Calculated properties

Formula, Symmetry, Functional, Result, lab value
PtGeSe, Pca2_1, HSE06, calculated minimum direct energy gap 1.54 eV; calculated SOC-corrected band gap 0.91 eV, -
palladium gallium aluminum oxide PdGa5Al3O14, Cm, r²SCAN, calculated minimum direct energy gap 1.97 eV, -
CuBS2, Pna21, HSE06, calculated minimum direct energy gap 3.50 eV, "CuBS2 (I-42d): optical gap = 3.61 eV (at an unstated temperature, by diffuse reflectance, on a powder)"
cesium mercury tin sulfide Cs2HgSnS4, C2/m, HSE06, calculated minimum direct energy gap 2.82 eV, -
LaOBr, P4/nmm, HSE06, calculated minimum direct energy gap 5.30 eV, "band gap = 5.35 eV (powder, diffuse reflectance)"
Ac6O5I6, Pmm2, HSE06, calculated minimum direct energy gap 1.56 eV; calculated SOC-corrected band gap 1.02 eV, -
gamma-GaSe, R3m, HSE06, calculated minimum direct energy gap 1.83 eV; calculated SOC-corrected band gap 1.80 eV, band gap = 2.0 eV
copper beryllium gallium selenide CuBe2GaSe4, I-4, r²SCAN, calculated minimum direct energy gap 1.74 eV, -
Ra2P2S6, P-3m1, HSE06, calculated minimum direct energy gap 2.91 eV, -
CsGaTiGeO6, C2, HSE06, calculated minimum direct energy gap 5.71 eV; calculated SOC-corrected band gap 5.69 eV, -
Be2LiBO4, I-42m, HSE06, calculated minimum direct energy gap 8.72 eV; mass per unit volume 3.00 g cm⁻³; energy relative to the most stable decomposition products 36 meV atom⁻¹, -
magnesium oxide MgO, I4/mcm, r2SCAN0, calculated minimum direct energy gap 5.90 eV; mass per unit volume 3.62 g cm⁻³, "MgO (Fm-3m): density = 3.58 g/cm³ (Irtran 5); MgO (cubic, Fm-3m): band gap = 7.5 eV"